First-principles data

crystal & space group & system & experimental value & method & remark & result \\
\hline
TiV2NbO8 & Pmmm & - & - & DFT-PBE & - & D(E) averaged from about 0.4 eV below to about 0.4 eV above EF 0.458 states/eV per atom; spin polarization around the Fermi energy 82.28 %; maximum atom-resolved spin moment 1.221 μ_B \\
MnFeNiO4 & Imma & uniaxially strained by -0.8% along [100] & - & DFT-PBEsol & - & D(E) averaged from about 0.4 eV below to about 0.4 eV above EF 0.350 states/eV per atom; spin polarization around the Fermi energy 69.65 %; maximum atom-resolved spin moment 3.125 μ_B; energy relative to the unstrained structure 0.390 meV/atom; uniaxial stress (+ tensile, − compressive) -1.379 GPa \\
Hf2ZrC3 & C2/m & - & - & revTPSS & - & D(E) averaged from about 0.4 eV below to about 0.4 eV above EF 0.146 states/eV per atom \\
CrNb3S6 & P6_322 & (10-10) biaxial strain, ε = +1.5% & - & DFT-PBE & - & D(E) averaged from about 0.4 eV below to about 0.4 eV above EF 0.236 states/eV per atom; spin polarization around the Fermi energy 71.55 %; maximum atom-resolved spin moment 2.927 μ_B \\
ordered TaMoSe0.5Te3.5 & Pm & (001) biaxial strain, ε = +2.25% & - & rVV10 & - & D(E) averaged from about 0.4 eV below to about 0.4 eV above EF 0.505 states/eV per atom; energy relative to the unstrained structure 10.66 meV/atom; mean biaxial stress (tension positive) 2.832 GPa \\
Ru2PtNiGe4 & Pm & +2% uniaxial strain along [100] & - & DFT-PBEsol & - & D(E) averaged from about 0.4 eV below to about 0.4 eV above EF 0.430 states/eV per atom; energy relative to the unstrained structure 2.799 meV/atom; uniaxial stress (+ tensile, − compressive) 3.055 GPa \\
Fe6CoNi5 & P4/mmm & - & - & DFT (LDA) & - & D(E) averaged from about 0.4 eV below to about 0.4 eV above EF 1.076 states/eV per atom; spin polarization around the Fermi energy -10.83 %; maximum atom-resolved spin moment 2.422 μ_B \\
Pb2CGe & P3m1 & at 1 GPa & - & DFT (LDA) & - & D(E) averaged from about 0.4 eV below to about 0.4 eV above EF 0.380 states/eV per atom \\
CrMn3O8 & C2/m & - & - & optB88-vdW & - & D(E) averaged from about 0.4 eV below to about 0.4 eV above EF 0.315 states/eV per atom; spin polarization around the Fermi energy -36.37 %; maximum atom-resolved spin moment 2.470 μ_B \\
Pt7NiGe4Si4 & Pm & +1.5% equibiaxial strain in (001), other strain components zero & - & AM05 & - & D(E) averaged from about 0.4 eV below to about 0.4 eV above EF 0.295 states/eV per atom \\
TiFe6Ge6 & P6/mmm & - & ordered moment = 1.68 μB (for Fe, 2 K, powder neutron diffraction) & optB88-vdW & - & D(E) averaged from about 0.4 eV below to about 0.4 eV above EF 0.991 states/eV per atom; spin polarization around the Fermi energy -26.89 %; maximum atom-resolved spin moment 1.565 μ_B \\
TiNb2N3 & P4/mmm & - & - & DFT-PBEsol & - & D(E) averaged from about 0.4 eV below to about 0.4 eV above EF 0.464 states/eV per atom \\
Ta2TiC3 & C2/m & uniaxially strained by -1.5% along [100] & - & DFT-PBEsol & - & D(E) averaged from about 0.4 eV below to about 0.4 eV above EF 0.297 states/eV per atom; energy relative to the unstrained structure 4.666 meV/atom; uniaxial stress (+ tensile, − compressive) -9.649 GPa \\
MgCo6Ge6 & P6/mmm & uniaxially strained by +2.4% along [11-20] & - & DFT-PBEsol & - & D(E) averaged from about 0.4 eV below to about 0.4 eV above EF 0.625 states/eV per atom; energy relative to the unstrained structure 5.543 meV/atom; uniaxial stress (+ tensile, − compressive) 5.970 GPa \\
TaCuAl & Amm2 & at 6 GPa & - & BLYP & - & D(E) averaged from about 0.4 eV below to about 0.4 eV above EF 0.558 states/eV per atom \\
vanadium(IV) selenide (VSe2) & P-3m1 & - & - & WC & - & D(E) averaged from about 0.4 eV below to about 0.4 eV above EF 0.662 states/eV per atom; maximum atom-resolved spin moment 0.204 μ_B \\
VNb2TaO8 & Cmm2 & (001) biaxial strain, ε = -1% & - & DFT-r2SCAN & - & D(E) averaged from about 0.4 eV below to about 0.4 eV above EF 0.307 states/eV per atom; spin polarization around the Fermi energy 73.87 %; maximum atom-resolved spin moment 2.299 μ_B; energy relative to the unstrained structure 2.664 meV/atom; mean biaxial stress (tension positive) -3.492 GPa \\
Si8C3Ge5 & Pm & at 8 GPa & - & DFT-r2SCAN & - & D(E) averaged from about 0.4 eV below to about 0.4 eV above EF 0.117 states/eV per atom \\
ordered HfW0.5Mo0.5Si4 & Cmm2 & - & - & DFT-PBEsol & - & D(E) averaged from about 0.4 eV below to about 0.4 eV above EF 0.374 states/eV per atom \\
Ti5MoC6 & C2/m & - & - & DFT-PBEsol & - & D(E) averaged from about 0.4 eV below to about 0.4 eV above EF 0.283 states/eV per atom \\
Hf4SiC & Imma & - & - & DFT-PBE & - & D(E) averaged from about 0.4 eV below to about 0.4 eV above EF 0.585 states/eV per atom \\
Hf3NbO8 & Pmm2 & uniaxially strained by -1.5% along [001] & - & optB88-vdW & doubtful & D(E) averaged from about 0.4 eV below to about 0.4 eV above EF 0.305 states/eV per atom \\
PtFe & R-3m & - & PtFe (P4/mmm): ordered moment = 2.8 μB (for Fe) & DFT-r2SCAN & not the ground state & D(E) averaged from about 0.4 eV below to about 0.4 eV above EF 0.785 states/eV per atom; maximum atom-resolved spin moment 3.008 μ_B \\
W3MoGe3Si5 & P4mm & +2.4% biaxial strain in the (001) plane & - & DFT-PBEsol & - & D(E) averaged from about 0.4 eV below to about 0.4 eV above EF 0.157 states/eV per atom; energy relative to the unstrained structure 22.24 meV/atom; mean biaxial stress (tension positive) 10.41 GPa \\
TiMo2ReS8 & P-6m2 & - & - & optB88-vdW & doubtful & D(E) averaged from about 0.4 eV below to about 0.4 eV above EF 0.297 states/eV per atom \\
BaW6O18 & P6mm & (0001) biaxial strain, ε = +3% & - & DFT-PBE & - & D(E) averaged from about 0.4 eV below to about 0.4 eV above EF 0.178 states/eV per atom \\
CoNi3Si8 & Pm-3m & (110) biaxial strain, ε = +1.6% & - & DFT-PBE & doubtful & D(E) averaged from about 0.4 eV below to about 0.4 eV above EF 0.185 states/eV per atom \\
AlB5As6 & Amm2 & at 2 GPa & - & PBE+D3(BJ) & doubtful & D(E) averaged from about 0.4 eV below to about 0.4 eV above EF 0.097 states/eV per atom \\
LuLaIr6B4 & P6/mmm & - & - & DFT-PBEsol & - & D(E) averaged from about 0.4 eV below to about 0.4 eV above EF 0.354 states/eV per atom \\
ordered CoGe0.125Si0.875 & Cm & - & - & DFT-PBEsol & - & D(E) averaged from about 0.4 eV below to about 0.4 eV above EF 0.564 states/eV per atom; spin polarization around the Fermi energy -6.17 %; maximum atom-resolved spin moment 0.170 μ_B \\
SrNiO2 & Cmcm & without spin polarization & - & DFT (LDA) & doubtful & D(E) averaged from about 0.4 eV below to about 0.4 eV above EF 0.466 states/eV per atom \\
Ti2CN & C2/m & - & - & rSCAN & - & D(E) averaged from about 0.4 eV below to about 0.4 eV above EF 0.300 states/eV per atom \\